Compound; Symmetry; System; Functional; Remark; Result; observed
CsCu2I3; Cmcm; under biaxial strain of +1.5% in the (010) plane; r²SCAN; -; calculated band gap Eg 2.6 eV; -
HfTa5C6; P-3m1; -; PET-OMAD-S (machine-learned potential); -; V/N 11 A^3/atom; -
Mg3ZnO4; Pm-3m; -; rigid-ion Morse (force field); -; "Hill-averaged shear modulus GH 103.5 GPa; Hill-averaged Young's modulus 258.8 GPa; ΔE (vs. R-3m phase) 1.58 meV/atom"; -
Gd2Au2Pb; P4/mbm; -; PBE+U; -; formation energy from the elements -0.8 eV atom⁻¹; -
HfGeTi2O8; P422; at 15 gigapascals; GGA-PBE; -; V/N 9 A^3/atom; -
CdCuO2; P3m1; -; DFT-LDA; doubtful: it includes the strain energy of another functional's geometry; formation energy from the elements -0.9 eV atom⁻¹; -
WP; P63/mmc; at 2.5 GPa, starting from the NiAs-type structure; GGA-PBEsol; -; "theoretical density 12.62 g/cm^3; average nearest-neighbor distance 2.443 Å; shortest W–X distance (X any atom) 2.443 Å"; WP (MnP-type, Pnma) at ambient pressure: density 12.3 g/cm³
EuBi2O4Br; P4/mmm; under biaxial strain of +1.2% in the (001) plane; GGA-PBE; -; V/N 19 A^3/atom; unstrained EuBi2O4Br (P4/mmm): volume 17.46 Å³/atom (diffraction)